Ga2In2AsSb3 (Cm), 3 GPa by PBEsol -> average volume per atom 28.4 Å³ per atom
Ru3MoGe2 (P4/mmm) by LDA -> average volume per atom 13.6 Å³ per atom
PbCdAs2 (I-42d) by LDA -> average volume per atom 28.9 Å³ per atom
Cd4KSb3 (P4/mmm) by LC-ωPBE -> average volume per atom 30.0 Å³ per atom
PtNiGeO6 (Cm) by rVV10 -> average volume per atom 11.3 Å³ per atom
Tl3InP2Bi2 (C2) by HSE06 -> average volume per atom 32.8 Å³ per atom
AlGa3N2Sb2 (Cmm2) by LDA -> average volume per atom 17.9 Å³ per atom
Pb2Sn2S3Se (Pmmm) by PBEsol -> average volume per atom 25.4 Å³ per atom
orthorhombic TiBaO3 by WC -> average volume per atom 12.7 Å³ per atom; vs experiment: volume = 12.85 Å³/atom (diffraction)
CuAu-type GaCuTe2 by HSE06 -> average volume per atom 27.6 Å³ per atom
zinc-blende InSb (F-43m), -1% [110] uniaxial strain by LDA -> average volume per atom 33.6 Å³ per atom; vs experiment: unstrained InSb (F-43m): volume = 34.12 Å³/atom (diffraction)
Zn2MgS2Te (Imm2), -0.8% [100] uniaxial strain by r2SCAN -> average volume per atom 23.4 Å³ per atom
ZnCo4La2Ge3 (P-4m2) by PBEsol -> average volume per atom 16.3 Å³ per atom
V2ZrC2 (R-3m) by vdW-DF3-opt1 -> average volume per atom 11.6 Å³ per atom
IrKTe2 (P-3m1) by HSE06 -> average volume per atom 28.1 Å³ per atom
SnSi3 (Pmmn) by OFR2 -> average volume per atom 23.1 Å³ per atom
SrBe2P2 (P-3m1) by r2SCAN -> average volume per atom 17.4 Å³ per atom
Be2PdO4 (Cmmm) by SevenNet-l3i5 (machine-learned potential) -> average volume per atom 8.8 Å³ per atom
Mg4RhCd (P4/mmm) by PET-OMAD-S (machine-learned potential) (remark: doubtful: it relaxed to a cell whose proportions differ from the given one's by over 8%) -> average volume per atom 18.4 Å³ per atom
full-Heusler AlFe2Nb, (110)-plane biaxial strain: -2% by OFR2 -> average volume per atom 12.2 Å³ per atom
Mo3CrW2 (Amm2) by PET-OMat-S (machine-learned potential) -> average volume per atom 15.3 Å³ per atom
Ca2In3Sn (Cm) by HSE06 -> average volume per atom 27.9 Å³ per atom
Mg2IrAl3 (P63/mmc) by optB86b-vdW -> average volume per atom 16.7 Å³ per atom
Li2GeSe2Te (Imm2), -1.5% biaxial strain in the (001) plane by AM05 -> average volume per atom 25.5 Å³ per atom